Calculated properties

crystal; space group; case; theory; remark; calculated E_gap [eV]; experiment
PbAg2SnS4; I222; started as I222 (form 1); M05-2X; -; 3.84; -
monoclinic Sr2BiSbO4BrCl; Pm, monoclinic; under 8 GPa pressure; HSE; -; 4.32; -
orthorhombic Au2SiSe3; Cmc21, orthorhombic; -; HSE; doubtful: it relaxed to a cell whose proportions differ from the given one's by over 8%; 2.57; -
SnIr3O8; Immm; -; r2SCAN+rVV10; -; 0.00; -
orthorhombic zinc germanium nitride; Pna21, orthorhombic; -; M06-2X; -; 6.76; band gap 3.3 eV (approximate value)
rhombohedral Sc2YAlO6; R-3, rhombohedral; -; GGA-PBEsol; -; 4.38; -
monoclinic C8H4N2; P21/c, monoclinic; under 2 GPa pressure; HSE06+D3; -; 3.99; -
monoclinic B5P3As2; C2, monoclinic; -; HSE06@PBE; -; 1.88; -
ZnCu2Al2Te6; P1; -; r²SCAN; -; 0.00; -
orthorhombic Zr2Te; Cmcm, orthorhombic; under biaxial strain of +3% in the (010) plane, other dimensions fixed; rMS-RPBEl; -; 0.00; -
tetragonal GaAl4N5; I4/m, tetragonal; uniaxially strained by -4.5% along [100], zero transverse strain; mTASK; -; 5.50; -
orthorhombic Hf3Co2Ni2Si5; Pmm2, orthorhombic; under 8 GPa pressure; GGA-PBEsol; -; 0.00; -
ZrIr2Co; P4/mmm; -3.6% biaxial strain in the (100) plane; DFT-LDA; -; 0.00; -
monoclinic AuAg2S2; C2/m, monoclinic; -; r²SCAN; -; 0.00; -
C18H8B2N4O4; P-1; at 1 GPa; EV93; -; 0.45; -
MnGe; P213; -1% biaxial strain in the (111) plane; r²SCAN; -; 0.00; unstrained MnGe (P213): band gap 0 eV (a metal, no gap)
tetragonal Rb3MnO4; I-42m, tetragonal; -; LAK; -; 2.07; -
MgTaRh2; Fm-3m; -; PBEsol+DMFT; -; 0.00; -
C3H6O; P21/c; -; PBE0-1/3; -; 7.00; -
chalcopyrite magnesium silicon arsenide; I-42d, tetragonal; +1.5% [100]/[001] shear strain; SCAN; -; 1.48; unstrained MgSiAs2 (I-42d): optical gap 1.83 eV (at an unstated temperature)
tetragonal SrNi2P2; I4/mmm, tetragonal; -; HSE; -; 0.00; SrNi2P2 (phase not stated): band gap 0 eV (a metal, no gap)
tetragonal CoPt2Ni3Si6; P4mm, tetragonal; -; M06-SX; -; 0.00; -
cubic copper aluminate; Fd-3m, cubic; -1% [001] uniaxial strain; MVS; -; 0.00; -
Hf3B4; Immm; at 10 GPa; HSEsol; -; 0.00; -